DFT results

ordered Mg0.5Cd0.5Te0.25Se0.75 (space group C2, No. 5) by r²SCAN -> crystal density 4.55 g/cm3, decomposition energy (negative if stable) 40 meV per atom, cohesive energy 2.96 eV atom⁻¹
La3AgSnS7 (space group P63, No. 173), (10-10) slab by HSE06, as a correction to r2SCAN+rVV10 (remark: about 0.7 eV less on a face of like energy) -> HSE06 E_vac − E_VBM at the most stable surface 6.33 eV, EA (HSE06) 3.38 eV
Zn3BeS4 (space group R3m, No. 160) by an optimally tuned hybrid (PBE-based) -> tuned short-range exact-exchange admixture 34.2 %, Wannier function spread (tuning orbital) 2.01 Å²
double perovskite Ba2MgUO6, (110) slab by r²SCAN (remark: may be polar) -> surface energy 2.56 J/m2
pyrochlore Y2Ti2O7 by r2SCAN+rVV10 -> bulk modulus 207 GPa [experimental value: bulk modulus 204 GPa (high-pressure X-ray diffraction)]
Sc4TiN5 (space group Immm, No. 71) by GGA-PBEsol -> cell volume per atom 10.7 Å³ per atom
Fe3Co2Ga3 (space group R3m, No. 160) by r²SCAN -> largest atomic magnetic moment 2.93 μ_B, saturation magnetic polarisation Js 1.19 T, Fermi-level spin polarization magnitude 41 %, energy of the lowest non-ferromagnetic order relative to the ferromagnetic state 12 meV per magnetic atom
NbCoB2 (space group Pnma, No. 62) by r²SCAN -> net spin moment 0.00 Bohr magnetons per atom
Na2O2·8H2O (space group C2/c, No. 15) by r²SCAN -> crystal density 1.64 g/cm3, decomposition energy (negative if stable) 20 meV per atom, cohesive energy 3.52 eV atom⁻¹
MgHg2Se3 (space group Imm2, No. 44) by QSGW -> calculated band gap 1.49 eV
Lu11Y12PdO24(O2)12 (space group Cm, No. 8), (110) slab by r²SCAN -> surface energy 1.10 J/m2
spinel CdAl2O4 by r²SCAN -> calculated band gap 3.41 eV
LiNdTiO4 (space group P4/nmm), neutral O vacancy, O-rich by r²SCAN -> formation enthalpy 5.94 eV
Co7Ni5 (space group Pmm2) by r²SCAN -> modulus of elasticity in shear 92 GPa, modulus of elasticity in tension 242 GPa
Zn2HfO4 (space group P4122) by derived from HSE06, and from the study of doping limits (r2SCAN, against HSE06's band edges) -> energy difference between the n-type and p-type doping limits 2.02 eV
Ni2V8O15 (space group C2/c, No. 15) by r2SCAN+U -> largest atomic magnetic moment 1.63 μ_B, saturation magnetic polarisation Js 0.47 T, Fermi-level spin polarization magnitude 100 %, energy of the lowest non-ferromagnetic order relative to the ferromagnetic state -28 meV per magnetic atom
hexagonal ZnTe (space group P63mc, No. 186) by HSE -> calculated smallest direct gap 2.33 eV, calculated band gap including spin-orbit coupling 2.02 eV [experimental value: ZnTe (P63mc): band gap 2.3 eV (nanostructure, micro-photoluminescence of single nanowires at room temperature)]
Ag(NO3)2 (space group C2/c, No. 15) by r2SCAN+D4 -> net spin moment 0.00 Bohr magnetons per atom
Ni8As2P (space group C2/m, No. 12) by r²SCAN -> net spin moment 0.00 Bohr magnetons per atom
Ag2GaSe3 (space group Cc) by r2SCAN+rVV10 -> calculated band gap 0.00 eV
Ni7BeSi16 (space group Fm-3m, No. 225), (311) slab, non-spin-polarized by r²SCAN -> surface energy 1.35 J/m2
LiScW2O8 (space group C2/c) by r²SCAN -> net spin moment 0.00 Bohr magnetons per atom
Ag3Sb (space group Pmmn), (100) surface, slab: large by the study of adsorption in BEEF-vdW (on RPBE's structures) -> Bayesian error estimate for the OOH adsorption energy (BEEF-vdW) 0.37 eV
Bi3Ta12NbO36 (space group P1) by r²SCAN -> cell volume per atom 12.8 Å³ per atom